ZrS (P4/nmm): theory against experiment

Lattice constant a: calculated: DFT-r2SCAN 3.6 Å; DFT (LDA) 3.56 Å; DFT-PBEsol 3.577 Å; DFT-PBE 3.607 Å | expt.: 3.55 Å (diffraction)
Volume: calculated: PET-OMAD-S (machine-learned potential) 17.24 Å³/atom; PET-OMat-S (machine-learned potential) 18.08 Å³/atom; GFN1-xTB (tight binding) 20.07 Å³/atom; CHGNet 0.3.0 (machine-learned potential) 18.54 Å³/atom; DFT-HSE06 17.68 Å³/atom; LAK 18.84 Å³/atom; DFT (LDA) 16.94 Å³/atom; AM05 17.26 Å³/atom; DFT-PBEsol 17.29 Å³/atom; DFT-PBE 17.99 Å³/atom; SevenNet-l3i5 (machine-learned potential) 18.15 Å³/atom; MS2 17.79 Å³/atom; DFT-r2SCAN 18 Å³/atom; mBEEF 18.07 Å³/atom | expt.: 19.88 Å³/atom (diffraction)
Lattice constant c: calculated: DFT-r2SCAN 5.555 Å; DFT-PBE 5.536 Å; DFT-PBEsol 5.405 Å; DFT (LDA) 5.358 Å | expt.: 6.31 Å (diffraction)